{"formula": "Li3N", "sg": "P6/mmm", "case": "+1.5% biaxial strain in the (10-10) plane", "xc": "DFT-PBEsol", "remark": "doubtful", "average electronic part of the relative permittivity": 6.006}
{"formula": "lanarkite-type MoPb2O5", "case": "+3% [100] uniaxial strain, lateral dimensions fixed", "xc": "HSE06@PBE", "calculated band-gap energy [eV]": 4.00, "measured": "unstrained MoPb2O5 (C2/m): band gap = 4.25 eV (single crystal, optical absorption edge)"}
{"formula": "Co3Pt2Si10", "sg": "C2/m", "xc": "DFT (LDA)", "density of states N(E) averaged over approximately E_F ± 0.4 eV [states/eV per atom]": 0.230}
{"formula": "tetragonal Al6Cu2CoMn3", "sg": "P4/mmm", "xc": "DFT-PBEsol", "lattice parameter a [Å]": 2.804, "lattice parameter c [Å]": 19.11, "mass per unit volume [g/cm3]": 5.665, "mean nearest-neighbour distance [Å]": 2.529, "min. Al–1NN distance [Å]": 2.445, "distance from aluminum to the furthest atom in its first coordination sphere [Å]": 2.860}
{"formula": "orthorhombic NbPb2ScO6", "sg": "Pmm2", "case": "(010) plane strained biaxially by -1%", "xc": "MACE-MPA-0 (machine-learned potential)", "volume [Å³ per atom]": 14.3}
{"formula": "orthorhombic FeLaSrO4", "sg": "Cmcm", "xc": "DFT-PBEsol", "remark": "doubtful: it includes the strain energy of another functional's geometry", "enthalpy of formation [eV atom⁻¹]": -2.61}
{"formula": "orthorhombic IrRu2TiO8", "sg": "Cmm2", "xc": "DFT-PBE", "density of states N(E) averaged over approximately E_F ± 0.4 eV [states/eV per atom]": 0.552}
{"formula": "monoclinic SnGe2STe2", "sg": "Cm", "case": "under uniaxial strain of +2% in the [010] direction", "xc": "DFT-PBE", "m_h* (harmonic average over directions) [m_0]": 0.179, "strain energy E_s [meV per atom]": 1.873, "σ (uniaxial, tension positive) [GPa]": 1.091}
{"formula": "monoclinic Sn2PbZnO6", "sg": "Cm", "xc": "PET-OMat-S (machine-learned potential)", "volume [Å³ per atom]": 17.0}
{"formula": "fluorite-type SiO2", "sg": "Fm-3m", "xc": "DFT (LDA)", "remark": "doubtful: it includes the strain energy of another functional's geometry", "relative total energy (C2221 phase taken as zero) [meV per atom]": 1090}
{"formula": "L12 AuPd3", "case": "(110) plane strained biaxially by -2%", "xc": "PET-OMAD-S (machine-learned potential)", "remark": "without LO-TO splitting", "highest phonon wavenumber at q = 0 (without LO–TO splitting) [cm^-1]": 223}
{"formula": "rhombohedral ScIn3O6", "sg": "R3", "xc": "DFT-PBE", "volume [Å³ per atom]": 13.0}
{"formula": "monoclinic InSc4Y3N8", "sg": "Pm", "xc": "PW91", "calculated minimum vertical band gap [eV]": 0.520}
{"formula": "orthorhombic Co2Fe2Mn", "sg": "Imm2", "xc": "MEAM (force field)", "volume [Å³ per atom]": 11.6}
{"formula": "triclinic ordered Sn0.5Si0.125Ge0.375N", "sg": "P1", "xc": "DFT-PBEsol", "m_h* (harmonic average over directions) [m_0]": 0.653}
{"formula": "rhombohedral InYN2", "sg": "R-3m", "case": "cell parameters taken from ScInN2", "xc": "DFT (LDA)", "calculated minimum vertical band gap [eV]": 2.751}
{"formula": "ZrSe2", "case": "two-dimensional structure", "xc": "DFT-PBEsol", "m_h* (harmonic average over directions) [m_0]": 0.161}
{"formula": "4H-ZnS", "sg": "P6_3mc", "xc": "mBJ", "calculated band-gap energy [eV]": 3.85, "measured": "band gap = 3.85 eV (4H)"}
{"formula": "NaMnO2", "sg": "P-1", "xc": "TPSS", "total magnetic moment per atom [μB/atom]": 0.00}
{"formula": "hexagonal ordered Ta0.5Nb0.5P", "sg": "P-6", "xc": "PET-MAD-S 1.6 (machine-learned potential)", "elastic tensor component C44 [GPa]": 87.99, "Poisson's ratio from the Hill-averaged bulk and shear moduli": 0.337, "polycrystalline longitudinal elastic wave velocity v_l [km s⁻¹]": 5.156, "shear sound speed (polycrystalline) [km s⁻¹]": 2.556, "elastic Debye temperature θ_D [K]": 326.1}
{"formula": "HAlO2", "case": "two-dimensional structure, +2.4% in-plane uniaxial strain perpendicular to the shortest lattice vector, other dimensions fixed", "xc": "revPBE", "ionization potential (IP) [eV]": 5.91}
{"formula": "Cd2ZnCl6", "sg": "P-3m1", "case": "+4.5% uniaxial strain along [11-20], other dimensions held", "xc": "PBE+D3(BJ)", "strain energy E_s [meV per atom]": 6.588, "σ (uniaxial, tension positive) [GPa]": 1.917}
{"formula": "monoclinic ordered Hf0.125Ti0.875N", "sg": "P2/m", "xc": "revPBE", "density of states N(E) averaged over approximately E_F ± 0.4 eV [states/eV per atom]": 0.403}
{"formula": "EuAuHg2In3", "sg": "Pmmn", "xc": "PBE+U", "lattice parameter a [Å]": 4.857, "lattice constant b [Å]": 7.723, "lattice parameter c [Å]": 9.711}